DFT results

formula & symmetry & case & theory & result & experiment \\
\hline
LiCuS & Fddd, orthorhombic & - & HSE06 & computed least direct gap 2.66 eV & - \\
ClF3 & Imm2 & - & r2SCAN+rVV10 & lattice energy 36.4 kJ/mol; lattice energy without the dispersion term 17.4 kJ/mol & - \\
sodium ferrite & Cc, monoclinic & - & r2SCAN+U & formation energy -1.78 eV per atom & Na2Fe2O4 (phase not stated): formation enthalpy = -1330.5 kJ/mol, or -1.7237 eV/atom (298 K) \\
Be$_4$C & I4/mmm, tetragonal & spin polarisation off & r²SCAN & density 2.17 g/cm³; cohesive energy 4.50 eV/atom; states at Fermi level 0.19 per eV per atom & - \\
Mg$_2$TaPt$_3$ & P4/mmm, tetragonal & - & r²SCAN & magnetic moment 0.00 μB per atom & - \\
HgSnF$_7$ & P1, triclinic & - & optB86b-vdW & density 5.50 g/cm³ & - \\
LiCrO2 & P3m1 & - & r2SCAN+U & largest atomic moment 2.39 μB; magnetisation 0.00 T; lead of parallel spins over the best other order -23 meV per magnetic atom & LiCrO2 (R-3m): ordered moment = 2.68 μB (for Cr, give or take 0.13) \\
NaEuOs$_4$P$_4$ & P4/mmm, tetragonal & - & r²SCAN & largest atomic moment 6.80 μB; magnetisation 0.00 T; size of the spin polarisation at Fermi level 0.0 %; lead of parallel spins over the best other order -4 meV per magnetic atom & - \\
TaOs & Cmcm, orthorhombic & - & PBE & volume 16.7 Å³ per atom & - \\
SrNi$_4$RhSb$_3$ & Amm2, orthorhombic & - & r²SCAN & formation energy -0.40 eV per atom & - \\
Tl$_2$Pt(CN)$_4$ & P$\bar{1}$, triclinic & - & r²SCAN & volume 18.8 Å³ per atom & Tl2Pt(CN)4 (P21/c): volume = 19.66 Å³/atom (diffraction) \\
NiCr$_2$S$_4$ & I4$_1$md, tetragonal & - & HSE06 & band gap by HSE06 1.34 eV & - \\
Al$_5$CrO$_6$(OH)$_6$ & Pm, monoclinic & - & r2SCAN+U & shear modulus 143 GPa; Young's modulus 336 GPa & - \\
Th$_3$Pd$_3$Sn$_2$Ge & P6$_3$mc, hexagonal & - & r²SCAN & density 10.38 g/cm³; energy above competing phases 57 meV/atom; cohesive energy 5.41 eV/atom; states at Fermi level 0.14 per eV per atom & - \\
C5H8N2BrCl & Cmcm & - & r2SCAN+D4 & density 1.79 g/cm³ & - \\
LiTlO$_2$ & I4$_1$/amd, tetragonal & - & HSE06 & volume 11.9 Å³ per atom & - \\
Cr$_2$CN & P$\bar{6}$m2, hexagonal & - & PBE & volume 8.1 Å³ per atom & - \\
GeTe & P-43m & - & HSE06 & computed least direct gap 0.42 eV & - \\
HgCd$_2$O$_3$ & C2/m, monoclinic & - & HSE06 & computed least direct gap 1.23 eV & - \\
EuBi$_2$O$_4$Cl & P4/mmm, tetragonal & - & r²SCAN & density 8.13 g/cm³; energy above competing phases -97 meV/atom; cohesive energy 4.44 eV/atom & - \\
Rh$_2$VSi & I4/mmm, tetragonal & - & PBE & energy above competing phases 24 meV/atom & - \\
IrCl2F4 & P-1, triclinic & - & r²SCAN & density 4.35 g/cm³; energy above competing phases 14 meV/atom; cohesive energy 3.12 eV/atom & - \\
V$_4$Se$_9$Br$_4$ & P4/nmm, tetragonal & - & r2SCAN+rVV10 & formation energy -0.76 eV per atom & - \\
MoRe$_3$O$_8$ & P1, triclinic & - & r²SCAN & volume 10.8 Å³ per atom & - \\